compound & symmetry & system & experimental value & method & remark & result \\
\hline
S (sulphur) & Cmcm & - & S (native sulfur, Fddd): band gap = 2.6 eV (approximate) & rVV10 & - & theoretical bandgap 1.33 eV \\
ordered Fr$_2$Se$_{0.5}$S$_{2.5}$ & Cm & - & - & r2SCAN & - & unit-cell parameter a 11.46 angstrom; b lattice parameter 7.838 angstrom; lattice constant c 8.342 angstrom; calculated density 5.017 g/cm3; average nearest-neighbour interatomic distance 2.723 angstrom; β (conventional cell) 90.61 degrees \\
alpha-Bi2O3 & P21/c & at 10 GPa & Bi2O3 (α, monoclinic, P21/c) at ambient pressure: band gap = 2.8 eV & SCAN & - & theoretical bandgap 2.28 eV \\
KBiSe2 & R3m & at 6 GPa & - & PBEsol & - & lowest zone-center optical phonon frequency (negative if imaginary) 87.28 1/cm; direction-averaged optical dielectric constant 9.493; directionally averaged long-wavelength refractive index 3.081 \\
AuC$_2$N$_3$ & Cmcm & +2.4% biaxial strain parallel to (001) & - & r²SCAN+rVV10 & - & theoretical bandgap 2.59 eV \\
TiNb$_2$RuN$_4$ & P$\bar{3}$m1 & lattice parameters set to TiMo$_2$RuN$_4$ values & - & LDA & - & density of states N(E) averaged over approximately E$_F$ ± 0.2 eV 0.574 states/eV per atom \\
Al$_7$PAs$_5$Sb & R3m & lattice parameters set to Ga$_7$PAs$_5$Sb values & - & r2SCAN & - & average nearest-neighbour interatomic distance 2.447 angstrom; ⟨d$_{NN}$⟩ (Al site, 4-fold coordination) 2.472 angstrom \\
KTl$_2$InBr$_4$ & P2/m & -2.4% biaxial strain parallel to (100) & - & r2SCAN & - & E(ε) − E(0) 2.028 meV atom⁻¹; average in-plane stress (tensile positive) -0.372 GPa \\
NaCd2InSeS3 & Cm & - & - & r2SCAN & - & volume 26.8 Å3/atom \\
Al$_2$Te$_4$Se & I4/m & - & - & HSE06 & - & theoretical bandgap 1.55 eV \\
Nb$_3$In & Cmcm & - & Nb3In (Pm-3n): band gap = 0 eV (a metal, no gap) & WC & - & theoretical bandgap 0.00 eV \\
WAlO$_4$ & Cmmm & +3.6% (010) biaxial strain, out-of-plane dimension fixed & - & PBEsol & - & density of states N(E) averaged over approximately E$_F$ ± 0.2 eV 0.244 states/eV per atom; E(ε) − E(0) 48.53 meV atom⁻¹; average in-plane stress (tensile positive) 19.86 GPa \\
FeRh2In & R-3m & -1% biaxial strain in the (0001) plane & - & r2SCAN & not the ground state & volume 14.8 Å3/atom \\
YPt$_2$Li & I4/mmm & - & - & RPA@r²SCAN & - & formation energy per atom -0.90 eV/atom \\
SrLaO$_4$ & Cm & +2.25% biaxial strain parallel to (100) & - & r2SCAN & - & strain along the (100) plane normal -2.327 % \\
Ga2BAlN3P & Pm & - & - & PBEsol & - & lowest zone-center optical phonon frequency (negative if imaginary) 143.9 1/cm \\
ordered TaAs$_{0.5}$P$_{0.5}$ & R3m & - & - & r2SCAN & doubtful & Drude plasma energy ħω_p along the c axis 5.062 eV; c-axis resistivity scaling figure of merit (ρ$_{0λ}$) 9.742 10⁻¹⁶ Ω m² \\
BaMg2AgGa & I4mm & on the lattice of BaMg2InGa & - & AM05 & - & density of states N(E) averaged over approximately E$_F$ ± 0.2 eV 0.886 states/eV per atom \\
trigonal barium silicide & P$\bar{3}$m1 & strained +1.8% in shear between [0001] and [1$\bar{1}$00] & - & r2SCAN & - & ρ(300 K) 32.5 μΩ·cm \\
In$_2$Ga$_3$P$_4$Sb & R3m & +1.6% biaxial strain parallel to (0001) & - & PBE0 & - & theoretical bandgap 0.95 eV \\
stannite Cu$_2$HgSiTe$_4$ & I$\bar{4}$2m & +0.8% strain applied along the [100] axis & - & PBE0+SOC & - & volume 28.2 Å3/atom \\
Cd$_2$La$_3$In & P4/mmm & - & - & SevenNet-0 (machine-learned potential) & - & volume 30.8 Å3/atom \\
SrMgAu$_2$Si$_2$ & P$\bar{3}$m1 & - & - & SevenNet-0 (machine-learned potential) & - & Hill shear modulus 16.73 GPa; VRH Young's modulus 46.61 GPa; elastic stiffness c11 118.4 GPa; elastic stiffness c12 84.01 GPa; elastic stiffness c13 57.36 GPa; elastic stiffness c33 69.70 GPa \\
GaAl$_4$As$_3$Bi$_2$ & R3m & - & - & PET-OMAD-S (machine-learned potential) & without LO-TO splitting & top zone-centre optical mode 344 1/cm \\
K$_3$BiTe$_4$ & I$\bar{4}$3m & - & - & r²SCAN0 & - & theoretical minimum direct band gap 1.015 eV \\
LiPbNO & R3m & - & - & SCAN+rVV10 & - & theoretical minimum direct band gap 0.209 eV \\
LuScTe$_2$BrCl & Pmm2 & -3% biaxial strain parallel to (001) & - & HSE06+D3 & - & theoretical minimum direct band gap 1.321 eV; E(ε) − E(0) 18.24 meV atom⁻¹; average in-plane stress (tensile positive) -3.238 GPa \\
MgY$_2$Co$_2$ & Immm & under 1.5 GPa & - & PBEsol+SOC & - & density of states N(E) averaged over approximately E$_F$ ± 0.2 eV 0.612 states/eV per atom \\
LiAgAl$_2$S$_4$ & I$\bar{4}$ & lattice parameters set to LiAgAl$_2$Se$_4$ values & - & HSEsol & - & theoretical minimum direct band gap 3.510 eV \\
BaSr$_3$SnGe$_3$ & Pmm2 & - & - & HSE06 & - & formation energy per atom -0.65 eV/atom \\
Sc$_2$NbZn & P4/mmm & - & - & MS1 & - & density of states N(E) averaged over approximately E$_F$ ± 0.2 eV 0.836 states/eV per atom; Fermi-surface average of v$_F$ 3.104 10⁵ m/s \\
Sn$_6$Se$_2$Te$_3$S & C2 & - & - & LDA & doubtful: it includes the strain energy of another functional's geometry & formation energy per atom -0.32 eV/atom \\